Simulation summary

compound & symmetry & system & theory & remark & result & expt. \\
\hline
alpha-Ge3N4 & - & ε_biax = +2% in the (0001) plane & PBEsol & doubtful & hole eff. mass (directional harmonic avg.) 1.294 m_e & - \\
In3O6Sc & P-3m1 & - & MACE-MPA-0 (machine-learned potential) & - & heat of formation -2.11 eV atom⁻¹ & - \\
GaInSSe & - & nanosheet, biaxially strained in plane by +3% & HSE06 & doubtful & ionization potential (IP) 6.56 eV & - \\
CdMg3O8Zn4 & Pm & - & HSE06@PBE & - & theoretical E_gap 3.02 eV & - \\
Ge2SiTa & P3m1 & - & PBE & - & average volume per atom 23.3 Å³/atom & - \\
Mg2O3Zn & P-3m1 & +2% [0001] uniaxial strain & GW (G₀W₀@PBE) & - & theoretical E_gap 4.67 eV & - \\
HfZrO4 & P-4m2 & +3% uniaxial strain along [110] & PET-OMat-S+D3(BJ) (machine-learned potential) & - & strain-induced change in total energy 12.93 meV per atom; longitudinal stress in uniaxial tension (+) or compression (−) 12.28 GPa & - \\
Pb2ZrTiO6 & Pmm2 & +2% biaxial strain in the (010) plane, other dimensions held & PBE & - & average nearest-neighbor distance ⟨d_NN⟩ 2.039 Å; shortest Pb–neighbor distance in the first coordination shell 2.463 Å; maximum first-shell bond length around lead 2.980 Å & - \\
Li2NbO6Ta & R3 & ε_biax = +3.6% in the (0001) plane & PET-OMAD-S (machine-learned potential) & - & strain-induced change in total energy 16.48 meV per atom; average in-plane stress (tensile positive) 6.503 GPa & - \\
GeSeSnTe & Amm2 & ε_biax = -1.5% in the (001) plane & PBE & - & average volume per atom 27.9 Å³/atom & - \\
CNb2O & Imm2 & - & PBEsol & - & heat of formation -1.19 eV atom⁻¹ & - \\
CdCl2-type CoCl2 & R-3m & - & rev-vdW-DF2 & - & average volume per atom 19.9 Å³/atom & volume 21.09 Å³/atom (diffraction) \\
CoMg & P-6m2 & - & MACE-MPA-0 (machine-learned potential) & - & heat of formation 0.29 eV atom⁻¹ & - \\
SSe3Sn2 & - & nanosheet & PBEsol & - & hole eff. mass (directional harmonic avg.) 0.407 m_e & - \\
Ni2Si4TiW & P2/m & - & PET-OMat-S (machine-learned potential) & without LO-TO splitting & highest Γ-point phonon frequency 423 cm⁻¹ & - \\
rocksalt NV & Fm-3m & - & PBE & - & average volume per atom 8.8 Å³/atom & volume 8.77 Å³/atom (diffraction) \\
SnTe2 & Fd-3m & - & r2SCAN & - & DOS within ~0.4 eV of E_F 0.565 states/eV per atom & - \\
AsPRb2V & Immm & - & PBE & - & N(E_F) 0.417 states/eV per atom; spin polarization near E_F 24.35 %; highest spin moment of any atom 1.696 Bohr magnetons & - \\
2H-Ag & - & - & PET-OMat-S (machine-learned potential) & - & average volume per atom 17.8 Å³/atom & volume 17.81 Å³/atom (diffraction) \\
Ru4PbSi3 & R3 & - & BLYP & - & average volume per atom 16.3 Å³/atom & - \\
F6Li2V & P-3m1 & - & PBE+D3(BJ) & - & spin polarization near E_F 100 %; highest spin moment of any atom 0.970 Bohr magnetons & - \\
3C-CSi & F-43m & ε_biax = +2% in the (001) plane & GFN1-xTB (tight binding) & - & average volume per atom 11.5 Å³/atom & unstrained CSi (F-43m): volume 10.35 Å³/atom (diffraction) \\
Al2O6YYb & P-3m1 & strained +1.2% in shear between [1-100] and [0001] & PBE0 & 4f levels left out & theoretical E_gap 6.15 eV & - \\
delafossite PdCoO2 & R-3m & +2.4% uniaxial strain along [11-20] & PBEsol & - & strain-induced change in total energy 4.195 meV per atom; longitudinal stress in uniaxial tension (+) or compression (−) 5.438 GPa & - \\